| crystal | space group | system | experiment | functional | remark | result |
|---|---|---|---|---|---|---|
| SnS2 | - | sheet | - | DFT-PBE | - | ionization potential 6.82 eV |
| ordered GeS0.5Se0.5 | Pmc2_1 | free-standing 2D crystal, 1 layer | GeS0.5Se0.5 (alloy, Pnma): ionisation energy = 5.6 eV (XPS) | DFT-PBE | - | ionization potential 4.60 eV |
| SnO2 | P3121 | (10-10) surface, 7.6 Å film | - | PW91 | doubtful: it includes the strain energy of another functional's geometry | surface energy 0.78 J/m² |
| Al2In4As5P | P1 | - | - | PET-OMat-S (machine-learned potential) | - | volume 26.8 Å³ per atom |
| WSiC2 | P6_3mc | - | - | MACE-MPA-0 (machine-learned potential) | - | formation energy 0.21 eV per atom |
| (11-20) ordered Sn0.5Ge0.5Se0.5Te0.5 surface | R3m | 8.4 Å film | - | PET-MAD-S 1.6 (machine-learned potential) | - | surface energy 0.28 J/m² |
| RuIr | P-6m2 | (11-20) surface, 5.4 Å film | - | DFT-PBE | doubtful: it includes the strain energy of another functional's geometry | surface energy 3.27 J/m² |
| (0 0 1) HfOS surface | P2_13 | 11.3 Å film | - | r2SCAN+rVV10 | doubtful: it includes the strain energy of another functional's geometry | surface energy 1.94 J/m² |
| (11-20) ordered Cd0.4Zn0.6S0.6Se0.4 surface | R3m | 6.0 Å film | - | DFT (LDA) | doubtful: it includes the strain energy of another functional's geometry | surface energy 0.53 J/m² |
| FePd | P6_3/mmc | - | - | MACE-MPA-0 (machine-learned potential) | - | bulk modulus 164 GPa |
| Ge3SSeTe | P3m1 | (11-20) surface, 9.9 Å film | - | DFT-PBE | doubtful: it includes the strain energy of another functional's geometry | surface energy 0.20 J/m² |
| B2 TiFe | - | - | volume = 13.18 Å³/atom (diffraction) | DFT-PBEsol | - | volume 12.3 Å³ per atom |
| ordered Al0.75In0.25As | P-43m | - | - | DFT-r2SCAN | - | volume 24.1 Å³ per atom |
| (0 0 1) B1 MgO surface | - | 12.7 Å film | - | DFT-PBE | - | mean distance to the nearest neighbour 2.120 Å; distance between the film's outermost nuclei 10.69 Å; shortest distance between two atoms 2.107 Å |
| TaAl12 | - | (001)-cut slab, about 8 Å thick | - | DFT-HSE06 | doubtful: this k-mesh is coarse for a metal | work function 4.29 eV |
| CaPbB4C4 | I422 | - | - | HSEsol | - | calculated widest gap near the Fermi level 0.767 eV; calculated gap between filled and empty levels 0.767 eV |
| Hg5Se2Te3 | Imm2 | (100) surface, 4.6 Å film | - | revPBE+D3 | - | ionization potential 5.11 eV |
| (1 0 0) YNi2B2C surface | I4/mmm | 5.3 Å film | - | DFT-PBE | - | surface energy 2.13 J/m² |
| ordered Sn0.25Si0.25Ge0.5O2 | Pmmm | - | - | MACE-MPA-0 (machine-learned potential) | - | shear modulus (Hill average) 119.5 GPa; Young's modulus (Hill average) 300.6 GPa; highest zone-centre vibration of the computed cell 853.2 cm⁻¹; energy of mixing from SnSi3O8 and SnGe3O8 in the Pmmm structure 31.19 meV/atom |
| TiZrCN | P4mm | chlorine-on-carbon substitution (ClC) (next to 5 Ti and 1 Zr), 1 in 8 | - | DFT-r2SCAN | - | density of states within about 0.4 eV of the Fermi level 0.323 states/eV per atom |
| ordered Hf0.5Ti0.5Br3Cl | P2 | - | - | PBE+D3(BJ) | doubtful | mean electron effective mass 3.60 electron masses |
| Te3CrO12 | Pmm2 | - | - | PET-MAD-S 1.6 (machine-learned potential) | - | volume 13.2 Å³ per atom |
| ordered SrHf0.25Ti0.25Zr0.5O3 | P4/m | - | - | MACE-MPA-0 (machine-learned potential) | - | formation energy -3.39 eV per atom |
| GeBi2Te4 | - | free-standing 2D crystal, under +1% of biaxial strain in its plane | - | DFT-r2SCAN | doubtful | ionization potential 5.41 eV |